Simulation summary

orthorhombic LaMn2SiN in Cmcm, No. 63; PBEsol+U; maximum local spin moment 3.996 Bohr magnetons
tetragonal Ag4Ni4Bi in I4/mmm, No. 139, on the lattice of Ag4Cd4Bi; HSE12s; net magnetic moment μ 0.46 Bohr magnetons per atom
FeCo4Pd in P3m1; PET-OMat-S (machine-learned potential); atomic volume 11.7 Å^3/atom
trigonal AuPd2CuSn2 in P3m1, No. 156, +0.5% uniaxial strain along [1-100]; GAM; average DOS within approximately ±0.2 eV of the Fermi level 0.306 states/eV per atom; energy relative to the unstrained structure 0.017 meV/atom; uniaxial stress (tension positive) 0.306 GPa
monoclinic Ba2Zn2Ge in C2/c, No. 15; PET-OMAD-S (machine-learned potential) (remark: doubtful: it relaxed to a cell whose proportions differ from the given one's by over 8%); softest optical mode frequency at q = 0 (negative if unstable) 28.22 cm^-1
trigonal Pb2Hg2STe3 in P3m1, No. 156, on the lattice of Cd2Hg2STe3; TPSSh; calculated band gap 0.41 eV
tetragonal BaLaTi2N5 in P4/mmm, No. 123, +1.5% uniaxial strain along [001]; LAK; reflectivity R(λ = 589 nm) 19.33 %; optical constant n at 589 nm 2.409; optical constant k at λ = 589 nm 0.569; optical constant n at 193 nm 1.988; optical constant k at λ = 193 nm 1.319
2H-tungsten telluride, at 2 GPa; HSE06; calculated band gap 1.09 eV [observed: WTe2 (1T' monolayer, Pmn21): band gap 0.06 eV (monolayer, film, ARPES)]
CBrN in I4mm; rVV10; atomic volume 25.0 Å^3/atom
orthorhombic Pb3Zn2Se2Te3 in Imm2, No. 44; r2SCAN (remark: doubtful: the gap is so narrow that the bands may be inverted); average electron effective mass 0.72 mₑ
AuSnSb in P3m1; HSE06; average DOS within approximately ±0.2 eV of the Fermi level 0.349 states/eV per atom; mean Fermi speed 13.43 10⁵ m/s
tetragonal PbHgSe2 in I-42d, No. 122; LDA; calculated band gap 0.75 eV
orthorhombic FeZn3O4 in Amm2, No. 38, spins 120° spiral; PBEsol+U; net magnetic moment μ 0.00 Bohr magnetons per atom
monoclinic AsFCl2 in Cm, No. 8, at 1 GPa; rev-vdW-DF2; atomic volume 23.3 Å^3/atom
Ti2SSe3, sheet; r2SCAN; average DOS within approximately ±0.2 eV of the Fermi level 0.209 states/eV per atom
rhombohedral TiNb2Ru4Al in R3m, No. 160, R3m order with 25% unlike pairs; r2SCAN; atomic volume 14.8 Å^3/atom
orthorhombic ZnHg2S2Se in Cmc21, No. 36; SOGGA11; calculated band gap 0.85 eV
orthorhombic Pt3Ni3Cd2 in Pmmm, No. 47; HSE06; average DOS within approximately ±0.2 eV of the Fermi level 0.285 states/eV per atom; spin polarisation near the Fermi level -18.69 %; maximum local spin moment 0.977 Bohr magnetons
cubic Ti3Sn in Pm-3m, No. 221; PBEsol; atomic volume 17.4 Å^3/atom
rhombohedral LaSn2BiO6 in R-3, No. 148, +0.5% uniaxial strain along [11-20]; optB88-vdW; directionally averaged hole effective mass (harmonic mean) 1.417 mₑ
orthorhombic HfV2N in Cmmm, No. 65, on the lattice of HfTi2N; PBEsol+SOC; calculated band gap 0.00 eV
rhombohedral SrCa2Cu9 in R-3m, No. 166; r2SCAN; atomic volume 16.4 Å^3/atom
half-Heusler HfPtPb; vdW-DF3-opt2; softest optical mode frequency at q = 0 (negative if unstable) 128.8 cm^-1
hexagonal Ir2Al3 in P63/mmc, No. 194, at 6 GPa; HSE06; calculated band gap 0.00 eV
2H-molybdenum ditelluride in P63/mmc, No. 194; HISS; calculated minimum direct energy gap 1.420 eV [observed: smallest direct gap 1.06 eV (spectroscopic ellipsometry)]
trigonal BaCuSO6 in P312, No. 149; r2SCAN; atomic volume 12.9 Å^3/atom
monoclinic Co3IrNi2 in P2/m, No. 10; TM; average DOS within approximately ±0.2 eV of the Fermi level 1.074 states/eV per atom; spin polarisation near the Fermi level -53.13 %; maximum local spin moment 1.759 Bohr magnetons
rhombohedral In3Al2N4Sb in R3m, No. 160; LDA; calculated band gap 0.00 eV
stannite CuMn2InSe4; r2SCAN; net magnetic moment μ 0.00 Bohr magnetons per atom
monoclinic C12H30I4N2 in C2/m, No. 12; PBEsol+D3(BJ); calculated band gap 2.05 eV
monoclinic C6N12O16 in P21/c, No. 14, at 2 GPa; LDA; calculated minimum direct energy gap 2.603 eV
monoclinic RuCo2Ni in Cm, No. 8, +1.5% biaxial strain in the (010) plane; r2SCAN; net magnetic moment μ 1.25 Bohr magnetons per atom